* N4NaZr3 (R-3m, No. 166): r²SCAN V/N 13 Å³/atom
* CrHfMnO7 (P-3, No. 147): r2SCAN+U+rVV10 decomposition energy (negative if stable) 48 meV atom⁻¹
* O8Sn6Ti (F-43m, No. 216): r²SCAN high-frequency dielectric constant ε∞ (r2SCAN) 5.08
* Ru2Si2Tb (I4/mmm, No. 139): r²SCAN V/N 17 Å³/atom; vs observed: volume = 16.53 Å³/atom (diffraction)
* (101) PtRb6Te2 surface (Immm, No. 71): r2SCAN+rVV10 ionization potential (IP) 2.9 eV
* CaGe4O9 (C2, No. 5): HSE06 computed smallest direct band-gap energy Eg,dir 5.10 eV, bandgap calculated with spin–orbit coupling (SOC) 5.10 eV
* (001) CdCl3FH4O surface (C2/m, No. 12): r2SCAN+rVV10 ionisation energy I at the semilocal level 8.49 eV, semi-local DFT electron affinity (EA) 5.42 eV
* sodium bismuthate(V) (P-31c, No. 163): r2SCAN+rVV10 V/N 14 Å³/atom; vs observed: NaBiO3 (R-3): volume = 14.31 Å³/atom (diffraction)
* Al2As2BeTe2Zn (P-42_1m, No. 113), start: r²SCAN: GW (G₀W₀@r2SCAN) computed bandgap 2.8 eV
* pyrochlore lutetium titanate: HSE06 computed smallest direct band-gap energy Eg,dir 4.47 eV, mass density 7.42 g/cm^3, decomposition energy (negative if stable) 21 meV atom⁻¹; vs observed: density = 7290 kg/m³, or 7.29 g/cm³
* Co2CuNi2 (R3m, No. 160): r²SCAN formation energy 0.0 eV per atom
* (10-13) AlCo3Ta2 surface (P6_3/mmc, No. 194): r²SCAN γ_surf 2.7 J m⁻²
* Ce3N8Sc4 (R-3m, No. 166): r²SCAN bulk modulus K 166 GPa
* Pt12Th (Immm, No. 71): r²SCAN shear modulus 59 GPa, elastic modulus (E) 157 GPa
* thorium titanate (P-31m, No. 162): HSE06 V/N 12 Å³/atom; vs observed: ThTi2O6 (C2/m): volume = 12.84 Å³/atom (diffraction)
* LiY7Ni7TiF40 (P1): r2SCAN+U V/N 14 Å³/atom
* BaFO4PZn (Cc, No. 9): r²SCAN V/N 14 Å³/atom
* (012) CaCd2MgS4 surface (Pc, No. 7): r2SCAN+rVV10 γ_surf 0.6 J m⁻²
* CuMgZn8S9I (Pmc21), (010) surface: r2SCAN+rVV10 ionization potential (IP) 4.4 eV
* Na2NiO4Sn (P2/c, No. 13): r2SCAN+U formation energy -1.8 eV per atom
* CsMoO7Tc (Cmc2_1, No. 36): r2SCAN+U+rVV10 shear modulus 16 GPa, elastic modulus (E) 44 GPa
* Cl6In8S5Se (P31m, No. 157): r2SCAN+rVV10 mass density 4.22 g/cm^3, decomposition energy (negative if stable) 16 meV atom⁻¹, cohesive energy 3.34 eV per atom
* PdSbAs (P213): r2SCAN+rVV10 formation energy -0.3 eV per atom
* C2Nb3Sn2 (R-3m, No. 166): PBEsol surface energy weighted by Wulff facet area fractions 0.74 J m⁻², percentage of total facet area from the dominant form in the equilibrium morphology 60 %, Wulff shape flatness 3.33, elongation of the equilibrium crystal habit 1, Wulff crystal sphericity 0.69, formation energy at a particle size of 5 nm -0.316 eV per atom
* Ca4CdO5 (I4/m, No. 87): HSE06 formation energy -2.6 eV per atom
* C51O (R3, No. 146): HSE06 formation energy 0.2 eV per atom
* IrLaSe3 (Pnma, No. 62): r²SCAN V/N 22 Å³/atom
* (010) BeCdS2 surface (Pna2_1, No. 33), another cut: r2SCAN+rVV10 γ_surf 0.7 J m⁻²
* Cs3H9Sc2 (R-3c, No. 167): r²SCAN formation energy -0.4 eV per atom
* stannous oxide (Pca2_1, No. 29): r²SCAN bulk modulus K 13 GPa; vs observed: SnO (P4/nmm): bulk modulus = 35 GPa
* B4Hg2Ti3 (Immm, No. 71): r²SCAN net spin moment 0.0 μB per atom
* Al3GaTe5 (R32, No. 155): r2SCAN+rVV10 V/N 31 Å³/atom